First-principles data

compound, symmetry, case, expt., functional, remark, result
(102)-oriented tetragonal CuBiAg2Se4 surface, #121, -, -, r²SCAN+rVV10, -, work function 5.45 eV
(201)-oriented orthorhombic CoFeSi surface, #62, -, -, r²SCAN, perhaps lowered by a distortion, surface energy 1.89 J/m2
hexagonal Ta9Co2S6, #189, -, -, r²SCAN+rVV10, -, formation energy -0.83 eV/atom
KPtAs, P63/mmc, -, -, r²SCAN, -, magnetic moment 0.00 μB/atom
tetragonal MoLa2O6, #121, -, -, HSE06, -, formation energy -2.94 eV/atom
cubic perovskite strontium chromite, -, -, -, r²SCAN, -, formation energy -2.68 eV/atom
cubic Ir2Gd, #227, -, "formation enthalpy = -210 kJ/mol (powder, direct synthesis calorimetry)", r²SCAN, -, formation energy -0.83 eV/atom
(10-1)-oriented monoclinic titanium sesquisulfide surface, #12, -, -, r²SCAN, -, adsorption energy of O by r2SCAN -0.50 eV; adsorption energy of OH by r2SCAN -0.73 eV; adsorption energy of O less that of OH by r2SCAN 0.23 eV
monoclinic PbFeGe3O7(OH)2·H2O, #11, -, -, r²SCAN+U, -, density 5.31 g/cm³; energy above competing phases -15 meV/atom
Ca2Pd5As2, P4/mmm, (001) surface, -, the study of adsorption in the RPA (on RPBE's orbitals and structures), -, "energy of H on one atom less that at its best other site, in the RPA 0.37 eV"
rhombohedral Cd5SeS4, #160, nitrogen on the sulfur site, -, "r²SCAN+rVV10, against HSE06's band edges", -, "defect's acceptor level, above the valence-band top 0.24 eV; defect's deepest level, from the nearer band edge 0.24 eV"
trigonal In2TaTi3C2, #156, -, -, r²SCAN+rVV10, -, formation energy -0.75 eV/atom
rhombohedral Ge8Te7Se, #160, -, -, HSE06, -, calculated band gap with spin-orbit coupling 0.53 eV
(011)-oriented orthorhombic InAuNi surface, #74, -, -, RPBE, -, adsorption energy of H by RPBE -0.28 eV; adsorption energy of OH by RPBE 0.22 eV; adsorption energy of H less that of OH by RPBE -0.50 eV
(101)-oriented monoclinic zinc oxysulphate surface, #11, -, -, r²SCAN+rVV10, -, surface energy 0.72 J/m2
(10-11)-oriented rhombohedral Al7Cu8BO16 surface, #166, -, -, r²SCAN, perhaps lowered by a distortion, surface energy 1.23 J/m2
monoclinic LuYO4, #8, -, -, r²SCAN, -, shear modulus 69 GPa; Young's modulus 181 GPa
Zn2TeSe, R3m, Br on Te's site, -, a hydrogen-like model (on r²SCAN's band mass), a hydrogen-like estimate, "defect's donor level by HSE06, below the conduction-band bottom 0.02 eV; defect's deepest level by HSE06, from the nearer band edge 0.02 eV"
Cu2GeSeS2, Imm2, (011) surface, -, r²SCAN+rVV10, -, surface energy 0.57 J/m2
(100)-oriented tetragonal In2Eu2Ca2N surface, #141, -, -, r²SCAN, -, work function 3.05 eV
monoclinic NaYPO4F, #12, -, -, r²SCAN, -, shear modulus 51 GPa; Young's modulus 133 GPa
(11-20)-oriented rhombohedral IrSr4O6 surface, #167, -, -, the study of adsorption in HSE06 (starting from r²SCAN's structures), -, adsorption energy of H by HSE06 -1.06 eV
CuAu-I ordered GaInAs2, -, -, -, "the study of doping limits (r²SCAN+rVV10, against HSE06's band edges)", -, n-type doping limit below the conduction-band bottom -0.78 eV; p-type doping limit above the valence-band top -0.66 eV; lower doping limit -0.78 eV
trigonal Ga2Mg2SeS4, #164, -, -, "the RPA on parting layers (on PBEsol's orbitals, with r²SCAN+rVV10's spacing and relaxation)", -, exfoliation energy by the RPA 13.4 meV/Å²
GaZr31N32, Pm-3m, -, -, r²SCAN, -, density 7.24 g/cm³; energy above competing phases 47 meV/atom; cohesive energy 7.06 eV/atom; states at Fermi level 0.30 per eV per atom
Lu16O16TeSe7, C2/m, -, -, r²SCANh, -, calculated band gap with spin-orbit coupling 2.60 eV; density 9.45 g/cm³; energy above competing phases 22 meV/atom
triclinic Nb8Ta7HfC16, #2, -, -, r²SCAN, -, volume 11.3 Å³/atom
tetragonal pentaniobium trisilicide, #140, -, volume = 16.03 Å³/atom (diffraction), r²SCAN, -, volume 16.0 Å³/atom
Zr6C3O2, C2/m, interstitial H, -, r²SCAN, -, binding energy of one added H atom 0.47 eV; volume that one added H atom takes up -0.5 Å³; change of the cell's net moment with one H atom added 0.00 μB
monoclinic Ta2Cd3O8, #15, -, -, r²SCAN, -, formation energy -2.27 eV/atom
(121)-oriented orthorhombic Sr2SiS4 surface, #62, -, -, r²SCAN, -, surface energy 0.53 J/m2
CdIn2SiAs4, I-4, -, -, r²SCAN+rVV10, -, shear modulus 31 GPa; Young's modulus 79 GPa